Computed values

According to DFT (r2SCAN), TlCdVO4 (Cm) has a mean atomic volume of 19.2 Å^3/atom. At the r²SCAN+D4 level, SbBO2F2 (P4bm) shows a mean atomic volume of 11.2 Å^3/atom. At the DFT (r2SCAN) level, ThAuNTe (P4/nmm, tetragonal) shows a mean atomic volume of 22.0 Å^3/atom. According to DFT-PBE, TbMnSi2 (terbium manganese silicide) (Cmcm, orthorhombic) has a mean atomic volume of 16.9 Å^3/atom. According to DFT-PBEsol, LiGaH4 (I41/amd) has a mean atomic volume of 10.0 Å^3/atom. At the DFT (r2SCAN) level, WBeB (P4/nmm) shows a mean atomic volume of 9.4 Å^3/atom. According to DFT (r2SCAN), Li2MoO4 (lithium molybdenum oxide) (Fddd, orthorhombic) (no spin) has a mean atomic volume of 15.4 Å^3/atom. In experiments on Li2MoO4 (R-3), the volume is 13.49 Å³/atom (150 K, diffraction). At the r²SCAN+rVV10 level, pyrite-type PbO2 (Pa-3) shows a mean atomic volume of 12.8 Å^3/atom. Experimentally, PbO2 (P42/mnm) has a volume of 13.88 Å³/atom (diffraction). According to DFT-PBE, Dy3Au3Sb4 (dysprosium gold antimonide) (I-43d, cubic) has a mean atomic volume of 24.5 Å^3/atom. According to r²SCAN+U, Na4CuNi3O8 (C2/m) has a mean atomic volume of 9.9 Å^3/atom. According to r²SCAN+U+rVV10, Y6CoI11 (P-1) has a mean atomic volume of 37.2 Å^3/atom. According to r²SCAN+rVV10, NaNbS2 (sodium niobium sulfide) (P-6m2, hexagonal) has a mean atomic volume of 17.7 Å^3/atom. Experimentally, NaNbS2 (P63/mmc) has a volume of 17.81 Å³/atom (diffraction). At the r²SCAN+rVV10 level, Cs3BiO4 (cesium bismuth oxide) (I-42m, tetragonal) shows a mean atomic volume of 26.6 Å^3/atom. At the r²SCAN+U level, FeCl2F (C2/c, monoclinic) shows a mean atomic volume of 19.9 Å^3/atom. At the r²SCAN+U level, BaFeSiO4 (Pm) shows a mean atomic volume of 15.0 Å^3/atom. At the DFT-PBE level, PdCl2 (palladium chloride) (P-3m1, trigonal) shows a mean atomic volume of 28.9 Å^3/atom. When PdCl2 (Pnnm) is measured, the volume is 23.33 Å³/atom (diffraction). According to DFT-PBE, LaPd3S4 (lanthanum palladium sulfide) (Pm-3n, cubic) has a mean atomic volume of 19.6 Å^3/atom. According to r²SCAN+rVV10, La3SnS3 (lanthanum tin sulfide) (C2, monoclinic) has a mean atomic volume of 25.9 Å^3/atom. According to DFT-PBE, Li4Al3F13 (lithium aluminum fluoride) (P-43m, cubic) has a mean atomic volume of 27.1 Å^3/atom. According to DFT (r2SCAN), Sr2FeReO6 (strontium iron rhenium oxide) (I4/m, tetragonal) has a mean atomic volume of 12.2 Å^3/atom. According to DFT (r2SCAN), NaBaYF6 (sodium barium yttrium fluoride) (P-62c, hexagonal) has a mean atomic volume of 13.9 Å^3/atom. According to r²SCAN0, LuYCl6 (lutetium yttrium chloride) (Fm-3m, cubic) has a mean atomic volume of 35.3 Å^3/atom. At the DFT (r2SCAN) level, La3LuS6 (lanthanum lutetium sulfide) (P21/c, monoclinic) (no spin) shows a mean atomic volume of 26.2 Å^3/atom. According to r²SCAN+U, MnF3 (P21/c) has a mean atomic volume of 12.7 Å^3/atom. As measured, MnF3 (C2/c) has a volume of 12.55 Å³/atom (diffraction).